DFT results

When CsScNb₂O₇ (No. 123) is calculated with DFT (PBE), the E_form is -2.6 eV atom⁻¹.
When Cs2SnBr3I3 (R3m) is calculated with r2SCAN meta-GGA, the direction-averaged hole mass m_h (harmonic mean) is 0.862 m_0.
When vacancy-ordered double perovskite Cs2WCl6 (Fm-3m) is calculated with DFT (PBE), the density of states within about 0.2 eV of the Fermi energy is 1.357 states/eV per atom, the G_VRH is 7.79 GPa, the Hill Young's modulus E_H is 20.17 GPa, the elastic tensor component C11 is 24.26 GPa, the elastic tensor component C12 is 12.42 GPa and the elastic tensor component C44 is 9.36 GPa.
We ran MACE-MPA-0 (machine-learned potential) on Mg₂CdZn₃O₆ (No. 156) and found that its G_VRH is 64.76 GPa, its Hill Young's modulus E_H is 170.8 GPa, its elastic tensor component C11 is 255.3 GPa, its elastic tensor component C12 is 111.9 GPa, its elastic tensor component C13 is 100.5 GPa and its elastic tensor component C33 is 280.5 GPa.
We ran r2SCAN meta-GGA on HfWO₅ (No. 6) and found that its direction-averaged hole mass m_h (harmonic mean) is 2.197 m_0.
We ran revPBE on TiSiC₂ (No. 156) and found that its theoretical direct band gap is 0.715 eV.
When MgZnSe2 (P63mc) (+3.6% biaxial strain in the (0001) plane) is calculated with DFT (PBEsol) (remark: without LO-TO splitting), the highest-frequency Γ mode without LO–TO splitting is 306 cm-1.
When ScGaAl₂N₄ (No. 156) is calculated with DFT-LDA, the theoretical direct band gap is 2.868 eV.
When Fe₂Ga (No. 65) is calculated with DFT (PBEsol), the V/N is 12 Å³/atom.
When ordered Ga₀.₅Al₀.₅N (No. 156) ((0001) biaxial strain, ε = -3%) is calculated with HSE06@PBE, the theoretical direct band gap is 3.958 eV.
When ordered Hf₀.₅Zr₀.₅O₂ (No. 7) (using the HfTiO₄ cell parameters) is calculated with DFT (PBE), the mean nearest-neighbor separation is 2.057 Å and the mean Zr-site bond distance (CN = 6) is 2.133 Å.
We ran RPBE on Sr₂HfRuO₆ (No. 87) (+1.6% axial strain in the [100] direction) and found that its magnetic moment is 0.2 μB per atom.
When cubic Cs3AlF6 (Fm-3m) (+1% uniaxial strain along [110]) is calculated with r2SCAN meta-GGA, the V/N is 20 Å³/atom. Measurements on unstrained Cs3AlF6 (Fm-3m) find a volume of 20.26 Å³/atom (diffraction).
When Ag₂S (No. 63) is calculated with PBE+D3 (remark: doubtful: it relaxed to a cell whose proportions differ from the given one's by over 8%), the V/N is 19 Å³/atom. Experimentally, Ag2S (P21/c) has a volume of 18.90 Å³/atom (diffraction).
When a two-dimensional structure of LiAlCl₄ is calculated with DFT (PBE), the ionization potential (IP) is 7.6 eV.
We ran HSE06 hybrid DFT on R-phase BiFeO₃ (at a pressure of 5 GPa) and found that its theoretical bandgap energy is 3.3 eV.